DFT results

According to PBEsol, NdCuSi (P63/mmc, hexagonal) has a total magnetic moment per atom of 1.07 μB per atom.
At the MACE-MPA-0 (machine-learned potential) level, In3TiSn2O6 (C2/m) shows a transverse sound velocity vt of the polycrystalline aggregate of 2.505 km s⁻¹ and a Debye temperature from elastic wave velocities of 330.8 K.
At the mBEEF level, GaAl3N2As2 (P3m1, trigonal) shows a D(E) averaged from about 0.4 eV below to about 0.4 eV above EF of 0.091 states/eV per atom.
According to SCAN+rVV10, SnGe2SiTe5S3 (P1, triclinic) (remark: doubtful) has a direction-averaged hole mass mh (harmonic mean) of 0.688 m_0.
According to HSE06, the (001) surface of strontium polonide (Fm-3m, cubic) (6.8 Å thick layer) has a computed direct band gap of 2.659 eV.
At the PBEsol level, the Ru_Co defect (site 4 of 7) in Co7Ni2Cu (P3m1, trigonal) (4.76% Ru doping) shows a D(E) averaged from about 0.4 eV below to about 0.4 eV above EF of 1.024 states/eV per atom, a spin polarisation near the Fermi level of -46.33 %, a total magnetic moment per cell of 35.56 μ_B and a highest spin moment of any atom of 1.681 μ_B.
At the PBEsol level, Ru3Co3Cu2 (Pmm2, orthorhombic) shows a cell volume per atom of 11.9 Å3/atom.
At the r²SCAN level, the (11-20) surface of SrSn2As2 (R-3m, rhombohedral) (6.3 Å thick layer) shows a surface energy γ of 0.54 J/m².
At the SG4 level, φ-AgIn2 (I4/mcm) shows a cell volume per atom of 21.7 Å3/atom. In experiments on AgIn2 (I4/mcm), the volume is 22.17 Å³/atom (diffraction).
According to r²SCAN, the (101) surface of Sc3RuPd2 (P4/mmm, tetragonal) (9.2 Å thick layer) has a mean nearest-neighbour distance of 2.703 Å, a distance between the top and bottom atomic planes of the slab of 8.073 Å and a minimum nearest-neighbour distance of 2.515 Å.
According to r²SCAN, the V_Rh^{0} defect in Rh2Cu5 (P-1, triclinic) (supercell of 28 atoms) has a D(E) averaged from about 0.4 eV below to about 0.4 eV above EF of 0.839 states/eV per atom.
According to GAM, the (0001) surface of CoPd (R-3m) (8.4 Å film) has a computed band-gap energy of 0.00 eV. In experiments on bulk Pd0.5Co0.5 (alloy), the band gap is 0 eV (metallic, no gap).
According to PBEsol, Cs2Pt3Te4 (Fmmm, orthorhombic) has a lowest optical-branch frequency at the BZ center (negative for an imaginary mode) of 36.53 cm^-1.
At the MACE-MPA-0 (machine-learned potential) level, the N_Se defect (next to 2 Ti and 1 Zr) in ordered Zr0.5Ti0.5Se2 (P2/m, monoclinic) (sublattice concentration 1/16) (remark: doubtful: it includes the strain energy of another functional's geometry) shows a substitutional energy of 0.74 eV.
At the PBEsol level, a neutral vanadium-on-Mo antisite defect in V2MoCr (P4/mmm, tetragonal) (supercell of 32 atoms) shows a D(E) averaged from about 0.4 eV below to about 0.4 eV above EF of 0.957 states/eV per atom.
According to PET-MAD-S 1.6 (machine-learned potential), the (100) surface of LaTi2Ga4 (I4/mmm) (3.4 Å film) has a surface energy γ of 1.55 J/m².
According to r²SCAN+SOC, a neutral Au interstitial in Ca3Au2Zn9 (C2/m) (28-atom cell) has a D(E) averaged from about 0.4 eV below to about 0.4 eV above EF of 0.330 states/eV per atom.
At the LDA level, the Ge_i^{0} defect in La6GeAs3S2 (P-1, triclinic) (supercell of 36 atoms) shows a D(E) averaged from about 0.4 eV below to about 0.4 eV above EF of 0.309 states/eV per atom.
At the PET-OMat-S (machine-learned potential) level, the Bi_S defect (next to 4 Cd) in Cd5HgS6 (P2, monoclinic) (sublattice concentration 1/12) shows a substitutional energy of 2.75 eV.
At the HSEsol level, the (100) surface of Ca2B2SiO7 (P-421m) (7.1 Å film) shows a computed direct band gap of 6.064 eV.
According to PBEsol, the (010) surface of NbW4Mo (Amm2, orthorhombic) (7.9 Å thick layer) has a computed band-gap energy of 0.00 eV.
At the PBEsol level, the Te_Y^{0} defect (next to 3 Se and 3 Te) in Y8PTe4Se3 (R-3m, rhombohedral) (supercell of 32 atoms) shows a D(E) averaged from about 0.4 eV below to about 0.4 eV above EF of 0.375 states/eV per atom.
At the MACE-MPA-0 (machine-learned potential) level, Ca3Sn2PbHg3O6Cl6 (Cm, monoclinic) shows a ΔHf of -1.64 eV/atom.
According to HSE06, In3AlAs4 (Amm2) has a computed band-gap energy of 0.72 eV.
According to LDA, Sn3Ge4 (P-1, triclinic) has a D(E) averaged from about 0.4 eV below to about 0.4 eV above EF of 0.078 states/eV per atom.
At the r²SCAN level, the (001) surface of wolframite-type InVO4 (P2/c) (7.4 Å film) shows a surface energy γ of 1.19 J/m².
At the HSE06 level, Ir4Ni (R-3m) (remark: doubtful: it includes the strain energy of another functional's geometry) shows a ΔHf of 0.05 eV/atom.
According to rev-vdW-DF2, a sheet of SnGeSSe (P21/m) (1 layer) has a cleaving energy of 0.44 J/m².
According to HSE06+D3(BJ), a 2D slab of Pt3TeSe5 (R3, rhombohedral) (1-layer slab) (remark: doubtful) has a CBM depth below vacuum of 4.31 eV.
According to r²SCAN+SOC, Mg substituting for Zn in Ba2ZnSi3 (Fmmm) (1 in 4) (remark: doubtful: it includes the strain energy of another functional's geometry) has a substitutional energy of 0.59 eV.
At the HISS level, Zr4Ag (I4/mmm) shows a computed band-gap energy of 0.00 eV.
At the WC level, the (100) surface of Ca2Cu3O5 (Cmmm, orthorhombic) (5.8 Å thick layer) (remark: doubtful) shows an E_vac − EF of 4.32 eV.